Calculated properties

GaInAs$_2$ [Cmmm, orthorhombic] was studied in DFT (r2SCAN), where its density equals 5.150 g/cm³, its mean distance to the nearest neighbour equals 2.506 Å, its lattice constant a equals 9.966 Å, its lattice constant b equals 10.41 Å, its lattice constant c equals 4.156 Å and its mean distance from In to its 4 nearest neighbours equals 2.636 Å.
HfPt2Se6 [R-3] was studied in r2SCAN+D3(BJ)-ATM, where its volume equals 23.6 Å³/atom.
PtRh$_7$ [Fm$\bar{3}$m, cubic] was studied in DFT (r2SCAN), where its electron-phonon coupling constant λ equals 0.424 and its electrons' mean free path at 300 K equals 6.320 nm.
Within DFT (LDA), rock-salt PbSe [Fm-3m] (+2.4% biaxial strain in the (110) plane, other dimensions held) (remark: doubtful: the gap is so narrow that the bands may be crossed or inverted) is found to have a calculated band gap of 0.09 eV. In experiments on unstrained PbSe (cubic, Fm-3m), the band gap is 0.28 eV (direct).
CuSbSn [P4/nmm, tetragonal] was studied in PET-OMat-S (machine-learned potential), where its energy of formation equals 0.07 eV/atom.
Within DFT (r2SCAN), K$_3$H$_2$F [I4/mmm, tetragonal] is found to have a mean electronic relative permittivity of 2.352, a long-wavelength refractive index (mean over directions) of 1.534 and a birefringence (extraordinary less ordinary index) of -0.008.
Within rVV10, PtN2O2 [R-3m] (remark: doubtful: it relaxed to a cell whose proportions differ from the given one's by over 8%) is found to have an elastic constant C11 of 190.5 GPa, an elastic constant C12 of 52.35 GPa, an elastic constant C13 of 13.63 GPa, an elastic constant C33 of 29.31 GPa and an elastic constant C44 of -0.69 GPa.
Hg$_2$Sn$_2$SeTe$_3$ [R3m, rhombohedral] was studied in hybrid DFT (HSE06) (remark: doubtful: it includes the strain energy of another functional's geometry), where its energy of formation equals -0.18 eV/atom.
Pb$_2$Ca$_6$NF [Fm$\bar{3}$m, cubic] was studied in DFT (r2SCAN), where its energy of formation equals -1.41 eV/atom.
ZnTaSi$_2$ [P4/mmm, tetragonal] (cell parameters taken from TaZnAl$_2$) was studied in r2SCAN+rVV10, where its density of states within about 0.2 eV of the Fermi level equals 0.579 states/eV per atom.
Within MACE-MPA-0 (machine-learned potential), AgCoP [F-43m] (remark: without LO-TO splitting) is found to have a top optical phonon of 266 cm-1.
Within r2SCAN+D3(BJ), LaH$_2$I [P$\bar{3}$m1, trigonal] is found to have an energy of formation of -1.22 eV/atom.
tetragonal barium tungsten oxide was studied in DFT (r2SCAN), where its lattice constant a equals 5.644 Å, its lattice constant c equals 12.68 Å, its density equals 6.332 g/cm³ and its mean distance to the nearest neighbour equals 1.944 Å. Measurements on it find a = 5.614, c = 12.715 Å (tetragonal) and a density of 6.35 g/cm³ (tetragonal).
Within MEAM (force field), hcp Ca [P63/mmc] is found to have a volume of 43.5 Å³/atom. When Ca (Fm-3m) is measured, the volume is 43.63 Å³/atom (299 K, diffraction).
Within RS-DDH, CaB$_2$SiO$_6$ [R$\bar{3}$, rhombohedral] is found to have a calculated band gap of 9.42 eV.
LiNa$_4$I$_5$ [Immm, orthorhombic] was studied in DFT (PBEsol), where its calculated band gap equals 3.64 eV.
Ga$_2$ZnSiAsP$_3$ [Cm, monoclinic] was studied in r2SCAN+D4, where its volume equals 19.9 Å³/atom.
Within DFT (r2SCAN), RbLiNa2SeS [Imm2] is found to have a lowest optical phonon at the zone centre (negative if imaginary) of -123.0 cm⁻¹, a mean electronic relative permittivity of 3.612 and a long-wavelength refractive index (mean over directions) of 1.901.
Within DFT (r2SCAN), BiRuTiLi [F$\bar{4}$3m, cubic] is found to have a mean electron mass of 0.44 m_e.
Cd$_4$SSe$_2$Te [R3m, rhombohedral] was studied in PET-MAD-S 1.6 (machine-learned potential), where its elastic constant C44 equals 31.27 GPa, its Poisson's ratio (Hill average) equals 0.305, its longitudinal speed of sound in a polycrystal equals 3.854 km/s, its transverse speed of sound in a polycrystal equals 2.043 km/s and its elastic Debye temperature equals 237.5 K.
Within MACE-MPA-0 (machine-learned potential), Ruddlesden–Popper Ti$_2$Sr$_3$O$_7$ [I4/mmm, tetragonal] (biaxially strained by +1.6% in the (001) plane) is found to have an energy relative to the unstrained cell of 5.342 meV/atom and a mean in-plane stress, positive in tension of 3.889 GPa.
Fe$_2$LaSrO$_6$ [Fm$\bar{3}$m, cubic] was studied in hybrid DFT (HSE06), where its energy of formation equals -2.36 eV/atom.
InCo$_2$B$_2$ [Cmmm, orthorhombic] was studied in hybrid DFT (HSE06), where its volume equals 10.0 Å³/atom.
Al$_5$Ni [I4/mcm, tetragonal] was studied in DFT (r2SCAN), where its density of states within about 0.4 eV of the Fermi level equals 0.265 states/eV per atom.